Calculated properties

Formula & Symmetry & System & Theory & Remark & Result & expt. \\
\hline
C15 ZrMo$_2$ & Fd$\bar{3}$m & +1.6% uniaxial strain along [110] & r2SCAN meta-GGA & - & DOS within ~0.2 eV of E$_F$ 0.516 states/eV per atom; energy difference ΔE with respect to the unstrained lattice 2.483 meV/atom; stress along the uniaxial loading direction (positive for tension) 2.741 GPa & - \\
rhombohedral BaSc$_2$B$_2$O$_7$ & R32 & - & r2SCAN+rVV10 & - & volume per atom 17.7 Å^3/atom & - \\
orthorhombic ZrTiSi$_2$ & Pmmn & - & DFT (PBEsol) & - & calculated density 5.008 g/cc; mean distance to the closest neighbouring atom 2.604 angstrom; lattice parameter a 3.669 angstrom; b 7.447 angstrom; c lattice constant 4.740 angstrom; average of the 8 shortest interatomic distances from the Si site 2.663 angstrom & - \\
tetragonal HfNiSi$_2$ & P4/mmm & - & revPBE & - & volume per atom 14.6 Å^3/atom & - \\
β-FeB & Pnma & +0.8% biaxial strain in the (001) plane & r2SCAN meta-GGA & - & magnetization M 0.93 μB per atom & unstrained FeB (FeB type, Pnma): saturation moment per atom = 0.56 μB (bulk magnetic measurements) \\
monoclinic La$_2$In$_2$N$_3$F$_3$ & Pm & - & DFT (PBEsol) & - & ΔH$_f$ -1.74 eV atom⁻¹ & - \\
SnS & - & sheet & DFT-LDA & - & ionisation energy 4.81 eV & - \\
B8 FeO & P63/mmc & +4.5% uniaxial strain along [11-20], other dimensions held & DFT-LDA & - & DOS within ~0.2 eV of E$_F$ 0.912 states/eV per atom; mean Fermi velocity ⟨v$_F$⟩ 1.791 10⁵ m/s; maximum atom-resolved spin moment 3.252 μ_B & FeO (Fm-3m): ordered moment = 4.03 μB (for Fe, for the composition Fe₀.₉₉O, at 8 K, by neutron diffraction, on a powder) \\
hexagonal SiO$_2$ & P6$_3$22 & - & RPBE & - & calculated minimum vertical band gap 7.079 eV & SiO2 (P42/mnm): optical gap = 8.75 eV (single crystal, 290 K, optical absorption threshold) \\
tetragonal TiMoAl$_2$ & P4/mmm & - & BLYP & doubtful & mean Fermi velocity ⟨v$_F$⟩ 2.855 10⁵ m/s & - \\
InGa2P3 & I-4m2 & +6.75% shear strain between [100] and [001] & GFN1-xTB (tight binding) & - & energy difference ΔE with respect to the unstrained lattice 15.09 meV/atom; shearing stress 3.060 GPa & - \\
orthorhombic KScSn$_2$O$_6$ & Amm2 & - & SevenNet-0+D3(BJ) (machine-learned potential) & - & bulk elastic modulus 120 GPa & - \\
orthorhombic IrCu$_3$Al$_8$ & C222 & -3% biaxial strain in the (010) plane & r2SCAN meta-GGA & - & volume per atom 14.2 Å^3/atom & - \\
ordered Mo$_{0.5}$W$_{0.5}$TiO$_4$ & Cm, no. 8 & - & r2SCAN meta-GGA & - & calculated band-gap energy 0.49 eV & - \\
trigonal In$_3$GaTe$_2$Se$_2$ & P3m1 & +0.8% biaxial strain in the (0001) plane & PBE+D3(BJ) & - & volume per atom 31.0 Å^3/atom & - \\
FeSi & Fm-3m & - & DFT (PBE) & not the ground state & calculated density 5.255 g/cc; mean distance to the closest neighbouring atom 2.367 angstrom; lattice parameter a 4.734 angstrom; min. NN distance for Fe 2.367 angstrom & FeSi (P213): density = 6.1 g/cm³ \\